DFT results

When a neutral Sc vacancy in SrSc2ZrO6 [Pmc21] (40-atom cell, from the pure elements) is calculated with r2SCAN+rVV10 (remark: doubtful: it includes the strain energy of another functional's geometry), the ΔE_f is 13.79 eV.
We ran r2SCAN+D3(BJ) on Nb substituting for Zr (site 1 of 2) in HfZr3O8 [I-42m] (1 in 12) and found that its calculated largest eigenvalue gap in the neighborhood of the Fermi level is 3.362 eV and its calculated ε(lowest unoccupied) − ε(highest occupied) is 0.407 eV.
In the lab, CdI2 (P63mc) shows a band gap of 3.2 eV (an indirect gap, at an unstated temperature, by optical absorption, on a single crystal). When 4H-cadmium iodide is calculated with HSE06@PBE, the calculated band gap is 3.00 eV.
In the lab, Au2P3 (C2/m) shows a = 5.863, b = 14.439, c = 4.674 Å (X-ray diffraction, on the paper's own axes). We ran r2SCAN on Au2P3 [C2/m, No. 12] and found that its lattice parameter along the a axis is 5.888 Å, its lattice constant b is 14.44 Å and its c is 4.731 Å.
When a neutral Sb-on-Ga antisite (site 4 of 4) in Ga4Al3Sb7 [R3m] (42-atom cell) is calculated with r2SCAN+rVV10 (remark: doubtful), the total spin moment per cell is 0.222 μ_B and the maximum local spin moment is 0.023 μ_B.
When a Cl-for-Se substitution in HfSSe [P-6m2, No. 187] (1 in 8) is calculated with PW91 (remark: doubtful: it includes the strain energy of another functional's geometry), the substitution energy is -0.88 eV.
When a two-dimensional crystal of 2H-tantalum disulfide (2 layers) is calculated with rev-vdW-DF2, the cleavage energy is 0.44 J/m2.
In experiments on PbO (Pbcm), a = 5.876 Å (diffraction, on the paper's own axes) and the density is 9.6 g/cm³ (β, orthorhombic (massicot)). We ran PBE+D3(BJ) on beta-lead(II) oxide [Pbcm, No. 57] and found that its lattice parameter along the a axis is 5.882 Å, its lattice constant b is 5.544 Å, its c is 4.791 Å, its theoretical density is 9.491 g/cm³, its mean nearest-neighbour (NN) spacing is 2.259 Å and its mean spacing of neighbouring layers is 5.882 Å.
Experimentally, MoO2 (P42/mnm) has a = 4.847, c = 2.814 Å (diffraction). Experimentally, MoO2 (monoclinic, P21/c) has a density of 6.34 g/cm³. We ran PBE on tetragonal molybdenum dioxide and found that its lattice parameter along the a axis is 4.666 Å, its c is 3.194 Å, its theoretical density is 6.112 g/cm³, its mean nearest-neighbour (NN) spacing is 2.011 Å and its smallest interatomic separation is 2.011 Å.
We ran PBE+U on GdP2Pd2 [I4/mmm, No. 139] and found that its maximum local spin moment is 6.887 μ_B.
When LaYO3 (lanthanum yttrium oxide) [P3m1, No. 156] is calculated with PBE (remark: doubtful: it includes the strain energy of another functional's geometry), the formation enthalpy is -3.38 eV/atom.
When a two-dimensional crystal of Al2Bi2Cl8Cu2S3 [P63/m, No. 176] (2 layers) is calculated with vdW-DF-C09, the conduction-band effective mass is 0.52 m_0.
When F8LiNaSc2 [P2/m, No. 10] is calculated with SevenNet-0 (machine-learned potential), the bulk modulus B_0 is 59 GPa.
We ran HSE06 on KGaF4 (potassium tetrafluorogallate) [I-4m2, No. 119] (remark: doubtful: the result may owe much to the strain of another method's geometry) and found that its calculated smallest valence-to-conduction band gap at the same k-point is 7.309 eV.
When Rb2KB2Ta3O12 [Amm2] is calculated with LDA (remark: doubtful: it includes the strain energy of another functional's geometry), the formation enthalpy is -2.99 eV/atom.
When Zr substituting for Na in NaCuAs [P63/mmc] (1 in 8) is calculated with r2SCAN, the lattice parameter along the a axis is 4.024 Å, the c is 8.264 Å, the mean dopant–neighbour distance over the 12 closest atoms is 2.990 Å and the atomic volume change ΔΩ/Ω_0 is -5.250 %.
When SnGeSb4Se8 [Cm] is calculated with PBE+D3(BJ), the mean spacing of neighbouring layers is 12.96 Å.
We ran revPBE on the (110) surface of rock-salt PbTe [Fm-3m] (11.4 Å film) (remark: doubtful: it includes the strain energy of another functional's geometry) and found that its surface energy γ is 0.27 J/m2.
We ran rev-vdW-DF2 on a neutral W-on-Nb antisite in NbWS3Te [P3m1] (under +0.8% of biaxial strain in the (0001) plane (on the ordered crystal's own axes), 24-atom cell) (remark: doubtful) and found that its D(E) averaged from about 0.4 eV below to about 0.4 eV above E_F is 0.335 states/eV per atom.
Measurements on PbI2 (R-3m) find a band gap of 2.8 eV (film, 2 layers, scanning tunnelling spectroscopy). When a two-dimensional crystal of 6H-lead(II) iodide (2 layers) is calculated with HSE06@PBE, the calculated smallest valence-to-conduction band gap at the same k-point is 3.105 eV.
When As2Re3S3 [P-62m, No. 189] is calculated with PBE, the D(E) averaged from about 0.4 eV below to about 0.4 eV above E_F is 0.631 states/eV per atom.
We ran SevenNet-0 (machine-learned potential) on Cu2GaO4Sc [P-3m1, No. 164] and found that its bulk modulus B_0 is 136 GPa.
We ran PBE on BeZnS2 [P3m1] (under -3% of biaxial strain in the (0001) plane) and found that its calculated largest eigenvalue gap in the neighborhood of the Fermi level is 2.806 eV and its calculated ε(lowest unoccupied) − ε(highest occupied) is 2.806 eV.
We ran r2SCAN+rVV10 on AlGaN6Sr6 [P-6, No. 174] and found that its calculated largest eigenvalue gap in the neighborhood of the Fermi level is 0.800 eV and its calculated ε(lowest unoccupied) − ε(highest occupied) is 0.800 eV.
When an In-for-Sn substitution (site 2 of 2) in ordered Sn0.75Ge0.25O2 [Cmmm, No. 65] (1 in 6) is calculated with PBEsol, the substitution energy is 2.16 eV.
When a sheet of BiSbSeTe2 [R3m] (2 layers) is calculated with HSE06@PBE, the calculated band gap is 0.66 eV.
When a neutral C interstitial in WN (tungsten mononitride) [P63mc, No. 186] (36-atom cell, W-rich) is calculated with PBE (remark: doubtful: it includes the strain energy of another functional's geometry), the ΔE_f is 1.62 eV.
When an AsCd(010) slab [Pbca, No. 61] (7.8 Å film) is calculated with HSE06@PBE, the electron affinity χ is 3.67 eV.
When a Co2Ir(100) slab [Immm, No. 71] (6.4 Å film) is calculated with revPBE (remark: doubtful), the workfunction is 4.47 eV.
When a Ga2Ni3Sn2(001) slab [C2/m, No. 12] (9.8 Å film) is calculated with LDA (remark: doubtful: it includes the strain energy of another functional's geometry), the surface energy γ is 1.03 J/m2.
When the (110) facet of CsSrCl3 (cesium strontium chloride) [Cmcm, No. 63] (16.5 Å film) is calculated with PBE+D3 (remark: doubtful: it includes the strain energy of another functional's geometry), the surface energy γ is 0.40 J/m2.
When an AuCu3Sn4(10-10) slab [P-3m1, No. 164] (3.7 Å film) is calculated with PBE, the surface energy γ is 0.55 J/m2.